We ran SevenNet-0 (machine-learned potential) on IrFeSi8 (No. 65) and found that its volume is 15.0 Å³/atom. When CuAgYLa (No. 99) is calculated with DFT (r2SCAN), the volume is 24.0 Å³/atom. When NbTiSe4 (No. 10) is calculated with rVV10, the volume is 22.6 Å³/atom. We ran SevenNet-0 (machine-learned potential) on InRh2Fe (No. 166) (+1% biaxial strain in the (0001) plane) (remark: not the ground state) and found that its volume is 15.5 Å³/atom. When CuPdSrGe2 (No. 119) (at 8 GPa) is calculated with hybrid DFT (HSE06), the volume is 17.9 Å³/atom. We ran DFT (PBEsol) on BeOsSn (I4mm) and found that its volume is 14.2 Å³/atom. When GaLiSTe (No. 24) is calculated with r²SCAN-L, the volume is 24.2 Å³/atom. We ran SevenNet-0 (machine-learned potential) on In3Hf2Zn (No. 10) (remark: doubtful: it relaxed to a cell whose proportions differ from the given one's by over 8%) and found that its volume is 20.9 Å³/atom. We ran PET-OMat-S+D3(BJ) (machine-learned potential) on AlAuSe2 (No. 49) and found that its volume is 24.8 Å³/atom. We ran PET-OMat-S (machine-learned potential) on ScCdGa (P-6m2) and found that its volume is 20.1 Å³/atom. We ran vdW-DF on FeCrV2 (No. 225) and found that its volume is 12.3 Å³/atom. When In5AsSb4 (No. 160) is calculated with DFT (PBEsol), the volume is 33.3 Å³/atom. When HfScBa2O6 (No. 225) is calculated with TM, the volume is 14.6 Å³/atom. We ran SG4 on B19 TiPt (Pmma) and found that its volume is 15.1 Å³/atom. Experimentally, TiPt (Pm-3m) has a volume of 16.26 Å³/atom (diffraction). When AlGaNP (No. 156) is calculated with SevenNet-l3i5 (machine-learned potential), the volume is 15.5 Å³/atom. We ran hybrid DFT (HSE06) on Bi2O2Se (I4/mmm) (at 5 GPa) and found that its volume is 17.5 Å³/atom. When Bi2O2Se (I4/mmm) at ambient pressure is measured, the volume is 18.49 Å³/atom (diffraction). When InAgTe2 (No. 121) (-0.5% biaxial strain in the (110) plane) is calculated with DFT (PBEsol), the volume is 32.6 Å³/atom. Experiment gives unstrained InAgTe2 (I-42d) a volume of 33.02 Å³/atom (diffraction). When Ga3Sb2 (P-3m1) is calculated with SCAN, the volume is 24.7 Å³/atom. We ran DFT (r2SCAN) on InCo3C (No. 221) (remark: doubtful: a missing or small moment may come from starting with too little spin, or none) and found that its volume is 10.9 Å³/atom. We ran HSE12 on GaNaAs (No. 12) (at 3 GPa) and found that its volume is 21.7 Å³/atom. When CdNi6Nb (No. 123) is calculated with HISS, the volume is 12.1 Å³/atom. We ran DFT (r2SCAN) on Al6PAs2Sb3 (No. 156) (-1.5% biaxial strain in the (0001) plane) and found that its volume is 25.1 Å³/atom. We ran hybrid DFT (HSE06) on double perovskite NbAlSr2O6 (+1% biaxial strain in the (001) plane) and found that its volume is 11.9 Å³/atom. We ran PET-MAD-S 1.6 (machine-learned potential) on CdCu2GeS2Te2 (No. 42) and found that its volume is 24.0 Å³/atom.